Simulation summary

At the PBE level, a free-standing 2D crystal of ordered Sn0.5Ge0.5Se shows a computed lowest direct bandgap of 0.973 eV. At the PBE level, ordered Cd0.5Zn0.5Te (P-4m2) ((001) plane strained biaxially by -3%, remaining dimensions unchanged) shows a computed lowest direct bandgap of 0.901 eV. According to HSE06@PBE, BaPbSn2O6 (P4/mmm) (+1% uniaxial strain along [100]) has a computed lowest direct bandgap of 3.533 eV. At the GW (G0W0@PBE) level, ordered Hf0.75Ti0.25O2 (P-4m2) shows a computed lowest direct bandgap of 4.037 eV. At the HSE06@PBE level, CdHg2Zn2S5 (Imm2) shows a computed lowest direct bandgap of 1.538 eV. According to PBE0@PBE, Rb4HCl3 (P4/mmm) ((100) plane strained biaxially by -1.5%, remaining dimensions unchanged) has a computed lowest direct bandgap of 5.349 eV. At the GW (G0W0@PBEsol) level, moissanite-6H (SiC) (initially P63mc) shows a computed lowest direct bandgap of 4.097 eV. Measurements on SiC (cubic, F-43m) find a smallest direct gap of 6.0 eV (300 K). At the r2SCAN+rVV10 level, BaSc2B2O7 (R32) shows a computed lowest direct bandgap of 4.464 eV. According to HSE06, rock-salt NaCl (Fm-3m) has a computed lowest direct bandgap of 6.459 eV. Measurements on it find a band gap of 8.8 eV (single crystal, approximate, from Wannier-Mott exciton series limit). At the HSE06@PBE level, sinoite (Si2N2O) ((010) plane strained biaxially by +3.6%, remaining dimensions unchanged) shows a computed lowest direct bandgap of 5.772 eV. According to B3LYP, CsLuZr2O6 (Amm2) (at 1.5 GPa) has a computed lowest direct bandgap of 6.018 eV. According to PBE0@PBE, SnGe3Se2Te2 (Pm) has a computed lowest direct bandgap of 1.561 eV. According to r2SCAN, Ag2CO3 (P2_1/m) has a computed lowest direct bandgap of 1.546 eV. At the GW (G0W0@PBE) level, zinc-blende CuI shows a computed lowest direct bandgap of 1.900 eV. When it is measured, the band gap is 3.1 eV (γ, direct). At the HSE06 level, a free-standing 2D crystal of GeBiSbTe4 (under an in-plane biaxial strain of +1%) shows a computed lowest direct bandgap of 0.742 eV. At the HSE06 level, YAlO3 (R32) (at a pressure of 6 GPa) shows a computed lowest direct bandgap of 6.107 eV. At the PBE0@PBE level, AlGaO3 (R-3) shows a computed lowest direct bandgap of 6.293 eV. Experimentally, AlGaO3 (alloy, R-3c) has a band gap of 6.45 eV (film, XPS energy-loss onset). At the HSE06@PBE level, ordered Ga0.5Al0.5N (P3m1) ((0001) in-plane biaxial strain of -1%) shows a computed lowest direct bandgap of 3.904 eV. According to HSE06, Sb3AsSe3 (R3m) (under uniaxial strain of -1.2% in the [1-100] direction) has a computed lowest direct bandgap of 1.674 eV. At the optB88-vdW level, Mg3STe2 (P-3m1) shows a computed lowest direct bandgap of 1.345 eV. At the HSE06+D3(BJ) level, CdSn5O6 (Cm) (-1.5% uniaxial strain along [100]) shows a computed lowest direct bandgap of 1.874 eV. At the r2SCAN0 level, Ga5YN6 (P3m1) shows a computed lowest direct bandgap of 3.546 eV. According to HSE06, a sheet of GaS has a computed lowest direct bandgap of 3.683 eV. At the r2SCAN level, Ag2Cu2PF (P4mm) shows a computed lowest direct bandgap of 0.720 eV.